Computed values

Compound, Symmetry, System, Functional, Remark, Mean atomic volume [Å^3/atom], experimental value
TiMoS4, P-6m2, at 2 GPa, LDA, -, 16.7, -
SnGeC14, P-4m2, at 16 GPa, GFN1-xTB (tight binding), -, 7.0, -
sodium bismuth oxide NaBiO2, C2/c, -, PBE, -, 16.1, volume 15.60 Å³/atom (diffraction)
Mn2NF, R-3m, -, PBE, not the ground state, 10.7, -
magnesium tin oxide Mg3Sn2O5, I4/mmm, -, PBEsol+U, -, 13.8, -
HgZnSe2, P3m1, P3m1 order with 38% unlike pairs, PBEsol, -, 25.6, -
ordered CdS0.5Te0.5, P3m1, -, PBE, -, 31.5, -
copper cadmium oxide Cu2CdO4, I41/a, -, SevenNet-0 (machine-learned potential), -, 11.1, -
molybdenum niobium nitride MoNbN2, P-6m2, -1.6% strain applied along the [0001] axis, PET-OMat-S (machine-learned potential), -, 10.4, -
SiPb, I-4m2, -, SevenNet-l3i5 (machine-learned potential), -, 25.6, -
Al, Fm-3m, at 6 GPa, rSCAN, -, 15.1, Al (Fm-3m) at ambient pressure: volume 16.60 Å³/atom (diffraction)
columbium (Nb), -, -, r2SCAN, -, 18.0, volume 17.98 Å³/atom (diffraction)
Ga3Al3PAs5, P3m1, -, PET-OMat-S+D3(BJ) (machine-learned potential), -, 22.4, -
europium palladium silicide Eu2PdSi3, P6/mmm, -, PBE+U, -, 22.5, volume 21.77 Å³/atom (diffraction)
InB5AsSb5, Cm, -, PBE, -, 20.0, -
Mo-Ir compound MoIr, P-6m2, -, r2SCAN, -, 14.8, MoIr (Pmma): volume 14.64 Å³/atom (diffraction)